DFT-r2SCAN run on LiCu4Au3 (space group P4/mmm), (112) surface finished: work function = 4.6 eV
DFT (LDA) run on UZrC2 (space group No. 166), (10-17) surface finished: work function = 3.2 eV
DFT-PBEsol run on Y2MgGe2 (space group No. 127), (201) surface finished: work function = 3.8 eV
DFT-r2SCAN run on tetragonal TaRu, (211) surface finished: work function = 4.1 eV
DFT-r2SCAN run on hexagonal close-packed Y, (20-21) surface finished: work function = 3.2 eV; vs observed: Y (P63/mmc): work function 3.1 eV (photoelectric measurement)
r²SCAN+rVV10 run on Ta2Mo3Si (space group No. 194), (0001) surface finished: work function = 4.1 eV
DFT-r2SCAN run on PrPt2Zn4 (space group No. 136), (111) surface finished: work function = 3.6 eV
DFT-r2SCAN run on La3Zn4Ga4 (space group No. 71), (112) surface finished: work function = 3.6 eV
RPBE run on NiGe2 (space group Cmce), (110) surface, no spin finished: work function = 4.5 eV
DFT-r2SCAN run on CaPd5P2 (space group No. 71), (100) surface finished: work function = 4.4 eV
DFT (LDA) run on Li2Mg2Cu (space group No. 166), (11-20) surface finished: work function = 3.9 eV
DFT-PBEsol run on Hf3OsCu2 (space group No. 164), (11-20) surface finished: work function = 4.1 eV
DFT-r2SCAN run on ThGa2 (space group No. 141), (110) surface finished: work function = 3.8 eV
DFT-r2SCAN run on Pt5Ge2 (space group No. 15), (100) surface finished: work function = 5.0 eV
DFT-r2SCAN run on Ba3Ru2O7 (space group No. 139), (001) surface finished: work function = 1.6 eV
DFT-r2SCAN run on Hf2Ni7 (space group No. 12), (130) surface, no spin finished: work function = 4.3 eV